Computed values

According to r2SCANh, BrHIRb [R3m] has a calculated lowest direct bandgap of 5.29 eV and a density of 2.63 g/cm3.
At the r²SCAN level, BeF<sub>12</sub>Na<sub>24</sub>Te<sub>7</sub> [Amm2] shows a calculated lowest direct bandgap of 3.08 eV.
At the HSE06 level, boron trisulfide-I shows a calculated lowest direct bandgap of 3.35 eV.
According to HSE06, K<sub>2</sub>O<sub>7</sub>Ti<sub>3</sub> [Aem2] has a calculated lowest direct bandgap of 5.35 eV.
At the HSE06 level, AgNa<sub>2</sub>Sb [R3m] shows a calculated lowest direct bandgap of 0.27 eV.
According to HSE06, CuScSe<sub>3</sub>Sr [Cmcm] has a calculated lowest direct bandgap of 1.82 eV.
According to HSE06, vanadium dioxide fluoride (VO<sub>2</sub>F) [P2<sub>1</sub>] has a calculated lowest direct bandgap of 2.92 eV.
At the HSE06 level, HgGaF4 [P-1] shows a calculated lowest direct bandgap of 4.75 eV, a density of 5.68 g/cm3 and a signed distance to the hull of all other phases (positive above) of -1 meV atom⁻¹.
According to r²SCAN, O<sub>11</sub>SrTa<sub>2</sub>V<sub>2</sub> [Cm] has a calculated lowest direct bandgap of 3.17 eV.
At the HSE06 level, La<sub>2</sub>O<sub>4</sub>SeSi [Pbcm] shows a calculated lowest direct bandgap of 3.83 eV, a density of 5.77 g/cm3 and a signed distance to the hull of all other phases (positive above) of -24 meV atom⁻¹. Measurements on it find a density of 5.813 g/cm³ (orthorhombic, single crystal, 111 K, calculated from X-ray cell).
At the r²SCAN level, CrO<sub>4</sub>PrSr [I4mm] (remark: 4f levels left out) shows a calculated lowest direct bandgap of 2.39 eV.
According to r²SCAN, Li<sub>2</sub>SeO<sub>4</sub>·H<sub>2</sub>O [P1] has a calculated lowest direct bandgap of 5.00 eV.
According to HSE06, Sn2Te3I4 [P-3m1] has a calculated lowest direct bandgap of 1.13 eV.
At the HSE06 level, paraelectric hexagonal GaO<sub>3</sub>Y shows a calculated lowest direct bandgap of 4.68 eV.
At the HSE06 level, BrO<sub>3</sub>Rb<sub>3</sub>Sn<sub>2</sub> [P-3m1] shows a calculated lowest direct bandgap of 3.15 eV.
According to HSE06+D3, trigonal CdGeSb2Br4 [P3m1, #156] has a calculated lowest direct bandgap of 0.98 eV, a density of 5.25 g/cm3 and a signed distance to the hull of all other phases (positive above) of 53 meV atom⁻¹.
According to HSE06, bismuth oxysulphide (Bi<sub>2</sub>O<sub>2</sub>S) [Cmce] has a calculated lowest direct bandgap of 1.92 eV.
At the HSE06 level, hafnium(IV) selenide (HfSe<sub>2</sub>) [R-3m] shows a calculated lowest direct bandgap of 2.26 eV. Experiment gives HfSe2 (1T, P-3m1) a smallest direct gap of 2.02 eV (reflectivity).
According to HSE06, BLa<sub>3</sub>O<sub>6</sub> [Cmc2<sub>1</sub>] has a calculated lowest direct bandgap of 3.85 eV.
At the r2SCAN+rVV10 level, ordered Sr<sub>0.5</sub>Ca<sub>0.5</sub>SiP<sub>2</sub> [I-4] shows a calculated lowest direct bandgap of 1.59 eV.
According to HSE06, B<sub>2</sub>C<sub>2</sub>Ca [I4/mcm] has a calculated lowest direct bandgap of 1.68 eV.
At the r²SCAN level, NdTiO2N [P212121] (remark: 4f levels left out) shows a calculated lowest direct bandgap of 1.99 eV.
At the HSE06 level, CsAgHfS3 [Cmcm] shows a calculated lowest direct bandgap of 1.81 eV.
According to r²SCAN, Br<sub>9</sub>Na<sub>3</sub>Sb<sub>2</sub> [C2] has a calculated lowest direct bandgap of 1.56 eV.